DFT results

We ran DFT-r2SCAN on trigonal Cl6CuNiRb2 in No. 164 (+1% biaxial strain in the (0001) plane) (remark: doubtful) and found that its spin polarisation near the Fermi level is -100 %.

When tetragonal Ga2Se2Te in No. 109 (-0.75% biaxial strain in the (001) plane) is calculated with r²SCAN+D3(BJ), the calculated min. direct gap is 2.155 eV.

When monoclinic CCuNO in No. 6 is calculated with rev-vdW-DF2, the average nearest-neighbor distance at the 2-coordinate Cu site is 2.029 Å.

We ran DFT-PBEsol on La2GaAl4Si in Amm2 (remark: doubtful) and found that its N(E) within ~0.2 eV of E_F is 0.286 states/eV per atom.

When tetragonal CdPb3SSe3 in No. 99 (+1% biaxial strain in the (001) plane) is calculated with DFT (LDA), the energy difference ΔE with respect to the unstrained lattice is 2.278 meV/atom and the mean in-plane stress σ_∥ (positive = tensile) is 1.508 GPa.

When Rb2CuAuC4 in P4/mmm is calculated with DFT-r2SCAN, the formation energy is 0.1 eV/atom.

When Ba2CaSeO6 in Fm-3m is calculated with MACE-MPA-0 (machine-learned potential), the polycrystalline longitudinal sound velocity is 5.590 km/s, the speed of sound (shear waves, polycrystal) is 3.258 km/s and the elastic Debye temperature θ_D is 442.7 K.

We ran DFT-HSE06 on tetragonal F6KTa in No. 132 and found that its average volume per atom is 18 Å3/atom.

We ran DFT-r2SCAN on tetragonal MnRh2Ti in No. 123 (remark: not the ground state; doubtful: it relaxed to a cell whose proportions differ from the given one's by over 8%) and found that its calculated electronic band gap is 0.0 eV.

We ran DFT-r2SCAN on rhombohedral Fe3Sn2 in No. 166 (+2% uniaxial strain along [0001]) and found that its net spin moment is 1.4 μB per atom. As measured, Fe3Sn2 (R-3m) has a net moment of 1.26 μB/atom (roughly, at 5 K, by magnetometry, on a single crystal).

When orthorhombic Hf3O8W in No. 71 is calculated with DFT-r2SCAN, the average volume per atom is 12 Å3/atom.

When monoclinic C4HN5 in No. 14 (+2.4% biaxial strain in the (010) plane) is calculated with DD-r²SCANH, the calculated electronic band gap is 7.1 eV.